We ran DFT (LDA) on TiAgAuGa (P4/nmm) and found that its electronic DOS in a window of about ±0.4 eV centered on the Fermi energy is 0.819 states/eV per atom, its spin polarization ratio near the Fermi energy is -0.30 % and its largest single-site spin moment (m_max) is 0.102 μ_B. We ran DFT-HSE06 on CoPt (P-3m1) (remark: doubtful: it includes the strain energy of another functional's geometry) and found that its ΔH_f is -0.26 eV atom⁻¹. Experimentally, CoPt (P4/mmm) has a formation enthalpy of -25 kJ/mol (thermochemical compilation). When the WMo2Ge6 (010) surface (Immm) (16.4 Å film) is calculated with r2SCAN+SOC (remark: doubtful: it includes the strain energy of another functional's geometry), the surface energy γ is 1.58 J/m2. We ran DD-PBE0 on KRhSeS (C2/m) and found that its calculated bandgap energy is 1.63 eV. We ran HSE12 on a neutral selenium vacancy (V_{Se}) in a sheet of ScSeCl (36-atom cell) (remark: doubtful) and found that its E_vac − E_VBM is 4.71 eV. When LaPtGa2Al (Imm2) is calculated with PET-OMat-S (machine-learned potential), the bulk modulus is 87 GPa. We ran DFT-PBEsol on the (101) surface of GdNbO4 (I41/a) (4.7 Å film) and found that its surface energy γ is 1.05 J/m2. We ran DFT-r2SCAN on neutral antisite selenium on the copper sublattice (Se_{Cu}) in a sheet of Cu2Sb2Se5 (36-atom cell) and found that its electronic DOS in a window of about ±0.4 eV centered on the Fermi energy is 0.490 states/eV per atom. We ran HSE12s on the Mg2Au3Bi (110) surface (P4/mmm) (9.4 Å film) (remark: doubtful: it includes the strain energy of another functional's geometry) and found that its surface energy γ is 0.62 J/m2. When a neutral Y vacancy (site 2 of 2) in Y3Au7Ga4 (P-1) (28-atom cell) is calculated with MS0, the electronic DOS in a window of about ±0.4 eV centered on the Fermi energy is 0.428 states/eV per atom. We ran rev-vdW-DF2 on a two-dimensional crystal of Hf3TaSe4Te4 (Cm) (1 layer) and found that its ΔH_f is -0.84 eV atom⁻¹. We ran DFT-r2SCAN on Rb2NbCl4Br2 (I4/mmm) and found that its C33 is 21.39 GPa, its C44 is 9.74 GPa, its ν (Hill average) is 0.279, its longitudinal acoustic velocity (polycrystalline average) is 2.672 km s⁻¹, its isotropic aggregate V_S is 1.479 km s⁻¹ and its Debye temperature from elastic constants is 157.9 K. When LaYRu2Zn (Imm2) is calculated with r2SCAN+SOC, the electronic DOS in a window of about ±0.4 eV centered on the Fermi energy is 0.723 states/eV per atom. We ran DFT-PBEsol on Cd substituting for Mg in MgNi2AuN (P4/mmm) (1 in 6) and found that its electronic DOS in a window of about ±0.4 eV centered on the Fermi energy is 0.669 states/eV per atom. We ran PBEsol+DMFT on MnFe2Al (I4/mmm) and found that its largest persistent d-electron local moment in the paramagnet is 2.336 μ_B and its max. instantaneous d moment is 2.793 μ_B. We ran vdW-DF3-opt2 on Sn2Ge6Se3Te5 (Pm) and found that its ΔH_f is -0.19 eV atom⁻¹. We ran DFT-HSE06 on a substitutional bromine impurity at the sulfur site (Br_{S}) (site 1 of 2) in PbSnSSe (Cm) (1 in 9) (remark: doubtful) and found that its substitution energy E_sub is 0.25 eV. We ran BLYP on the (110) surface of W3MoCr2 (P4/mmm) (8.6 Å film) (remark: doubtful: it includes the strain energy of another functional's geometry) and found that its surface energy γ is 2.42 J/m2. When Mg5CdLa8Ge2 (I4/mmm) is calculated with DFT-r2SCAN, the calculated density is 5.174 g/cm3, the mean distance to the closest neighbouring atom is 3.303 Å, the unit cell dimension a is 5.639 Å, the unit-cell edge length c is 30.08 Å, the mean bond length at the Mg site for 8-fold coordination is 3.460 Å and the mean bond length at the Cd site for 8-fold coordination is 3.434 Å. When a neutral Sr vacancy in a sheet of Sr2CaI6 (45-atom cell, from the pure elements) is calculated with DFT-HSE06, the formation energy E_f is 7.93 eV. We ran MACE-MPA-0+D3(BJ) (machine-learned potential) on the InRhO3 (100) surface (Pnma) (8.1 Å film) and found that its surface energy γ is 1.48 J/m2. We ran vdW-DF3-opt2 on a substitutional lithium impurity at the copper site (Li_{Cu}) in Ag5Cu (Amm2) (1 in 6) and found that its substitution energy E_sub is -0.89 eV. When a substitutional tantalum impurity at the niobium site (Ta_{Nb}) in VNbO4 (Pmma) (1 in 4) is calculated with DFT-PBEsol (remark: doubtful: the moment doesn't fit the electron count, so bands are partly filled on this k-mesh), the electronic DOS in a window of about ±0.4 eV centered on the Fermi energy is 0.325 states/eV per atom, the spin polarization ratio near the Fermi energy is 65.66 %, the net spin magnetization integrated over the cell is 7.853 μ_B and the largest single-site spin moment (m_max) is 1.269 μ_B. When a substitutional yttrium impurity at the hafnium site (Y_{Hf}) in HfCrSi (Pnma) (1 in 8) is calculated with PET-MAD-S 1.6 (machine-learned potential), the substitution energy E_sub is 1.20 eV. When a substitutional chlorine impurity at the sulfur site (Cl_{S}) (site 1 of 2) in HgZn5S4Te2 (R3) (1 in 8) is calculated with DFT-r2SCAN, the net spin magnetization integrated over the cell is 0.967 μ_B and the largest single-site spin moment (m_max) is 0.282 μ_B. When CsCuC2 (P4_2/mmc) is calculated with N12-SX, the calculated widest gap in the density of states around E_F is 2.733 eV and the calculated E_gap (HOMO-LUMO) is 2.733 eV. We ran mBEEF on Cs3K2LiBi2 (R-3m) and found that its ΔH_f is -0.45 eV atom⁻¹. When the PdCu2Al (110) surface (F-43m) (6.3 Å film) is calculated with DFT-r2SCAN, the mean distance to the closest neighbouring atom is 2.524 Å, the separation of the film's two opposite outermost atomic planes is 4.188 Å and the smallest interatomic separation is 2.490 Å. When the LiMgPdSn-type TiFeCoSn (110) surface (4.2 Å film) is calculated with r2SCAN+rVV10 (remark: doubtful), the surface energy γ is 1.87 J/m2. When Sb substituting for P (site 3 of 3) in La2Ni4GeP3 (Cmm2) (1 in 9) is calculated with GAM (remark: doubtful: it includes the strain energy of another functional's geometry), the substitution energy E_sub is 0.63 eV. When a neutral palladium vacancy (V_{Pd}) (next to 8 Pd and 4 Y) in LaYPd6 (P4/mmm) (32-atom cell, from the pure elements) is calculated with DFT-r2SCAN (remark: doubtful), the formation energy E_f is 1.75 eV. When the Pb4Se3Te (100) surface (Imm2) (15.5 Å film) is calculated with DFT (LDA), the electron affinity χ is 4.35 eV.